Simulation summary

| Formula | Space group | Case | Functional | Remark | Computed band gap [eV] | measured |
|---|---|---|---|---|---|---|
| GaIn4P2As3 | Imm2 | - | GW (G0W0 from r²SCAN) | - | 0.80 | - |
| CaMg5As4 | P-3m1 | - | PBE0 | - | 2.32 | - |
| BaPtP2 | P2/m | - | PBEsol | - | 0.00 | - |
| bismuth sulfobromide (BiSBr) | P21/m | +1.6% biaxial strain in the (100) plane | SCAN+rVV10 | - | 1.45 | unstrained BiSBr (SbSI type, Pnma): band gap = 1.88 eV |
| LiGaSi2O6 | C222 | on the lattice of LiAlSi2O6 | sX-LDA | - | 6.16 | - |
| lead dioxide (PbO2) | C2/m | +2% uniaxial strain along [010] | r²SCAN-L | - | 0.00 | unstrained PbO2 (β, P42/mnm): optical gap = 1.7 eV |
| In2Al2NSb3 | P-4m2 | - | HSE06 | - | 0.00 | - |
| In3GaSe2S2 | R3m | +1.5% uniaxial strain along [11-20] | DD-RSH-CAM+SOC | - | 1.64 | - |
| HfTiN2O | I4mm | +1.6% biaxial strain in the (110) plane, other dimensions held | HSE12 | - | 2.48 | - |
| CsScW2O8 | P-3m1 | - | PBEsol | - | 4.13 | - |
| hexagonal Laves phase zirconium dialuminide | - | - | HSE06 | - | 0.00 | band gap = 0 eV (a metal, no gap) |
| TiSi3C4 | R3m | at 16 GPa | HSE06 | - | 1.92 | - |
| La2NiGaC | P4/mmm | - | HSE06 | - | 0.00 | - |
| cubic potassium tantalate | - | - | r²SCAN50 | - | 6.73 | band gap = 3.5 eV (perovskite) |
| NaBaAs | P63/mmc | - | sX-LDA | doubtful: the gap is so narrow that the bands may be crossed or inverted | 0.06 | - |
| TiSiCSn | R3m | - | AM05 | - | 0.00 | - |
| Sb2S | P4/nmm | - | HSE06+D3(BJ) | - | 0.00 | - |
| ZnInAlS4 | I-4 | +3% biaxial strain in the (100) plane, other dimensions held | HSE06 | - | 3.03 | - |
| CaCuPtSi2 | I-4m2 | +2.4% biaxial strain in the (001) plane, other dimensions held | vdW-DF3-opt1 | - | 0.00 | - |
| TaNbAsP | Pc | +0.5% biaxial strain in the (010) plane | mBJ | - | 0.00 | - |
| BiSbS3 | P21/m | - | GLLB-SC | - | 1.87 | - |
| thortveitite-type magnesium pyrophosphate | - | - | HSE06 | - | 7.54 | - |
| BiAs3S6 | Pmc21 | - | r²SCAN+D3(BJ) | - | 1.16 | - |
| MgZn2O3 | I4/mmm | +0.75% biaxial strain in the (001) plane | r²SCAN-L | - | 1.84 | MgZn2O3 (alloy, P63mc): band gap = 3.99 eV (film, optical transmission) |
| AgInGa4TeS3Se4 | Cm | - | HSE06 | - | 1.35 | - |
| ScTa2Ru3 | P4/mmm | on the lattice of LaTa2Ru3 | HSE06 | - | 0.00 | - |
| indium sulfide (In2S3) | R-3c | +3% shear strain between [0001] and [1-100] | r²SCAN+rVV10 | - | 1.08 | unstrained In2S3 (β, I41/amd): band gap = 2.0 eV |
| Ba2GaO3Cl | P4/nmm | - | sX-LDA | - | 3.29 | - |
| Na2YBiO4 | P2/m | - | OFR2 | - | 2.24 | - |
| VW2N3 | Cm | on the lattice of TaW2N3 | HISS+SOC | - | 0.00 | - |
| Zn7Se4S2Te | Cm | - | r2SCAN | - | 1.45 | - |
| Pt4GaAl3 | P4/mmm | - | r2SCAN | - | 0.00 | - |